First-principles data

With DFT-PBEsol, we obtain for LaSb (space group P6<sub>3</sub>/mmc) a ΔE<sub>f</sub> of -0.9 eV/atom. As measured, LaSb (Fm-3m) has a formation enthalpy of -261.1 kJ/mol (300 K, direct-reaction isoperibol calorimetry).

Calculations on WYbMg<sub>2</sub>O<sub>6</sub> (space group R3) with DFT-PBEsol yield a CBM effective mass of 1.78 mₑ.

Calculations on AlBa<sub>4</sub> (space group I4/m) (constrained to the Ba<sub>4</sub>Ga lattice) with PET-OMAD-S (machine-learned potential) yield a B<sub>0</sub> of 10 GPa.

Calculations on NaKRbSb (space group P6<sub>3</sub>mc) with DFT-PBEsol yield a m<sub>h</sub>* (harmonic average over directions) of 0.683 mₑ, a Hill shear modulus of 9.01 GPa, an isotropic Young's modulus in the Voigt–Reuss–Hill (VRH) scheme of 22.33 GPa, an energy relative to the P-3m1 phase of 3.57 meV/atom and an isotropic Poisson ratio (VRH) of 0.240.

With PET-MAD-S 1.6 (machine-learned potential), we obtain for Ag<sub>2</sub>LiPt<sub>5</sub> (space group I4/mmm) ((001)-plane biaxial strain: +1.5%) a mean atomic volume of 15 Å^3/atom.

With PET-OMat-S (machine-learned potential), we obtain for PbS2 (space group P4/nmm) a mean atomic volume of 23 Å^3/atom.

Calculations on Ga<sub>5</sub>P<sub>2</sub>AsSb<sub>2</sub> (space group I-4m2) ((001)-plane biaxial strain: -3%) with PET-MAD-S 1.6 (machine-learned potential) yield an elastic strain energy of 14.66 meV/atom and an avg. in-plane stress (+ = tension) of -3.358 GPa.

Calculations on Fe<sub>2</sub>LaGe (space group P6<sub>3</sub>/mmc) with hybrid DFT (HSE06) (remark: doubtful: it includes the strain energy of another functional's geometry) yield a ΔE<sub>f</sub> of 0.0 eV/atom.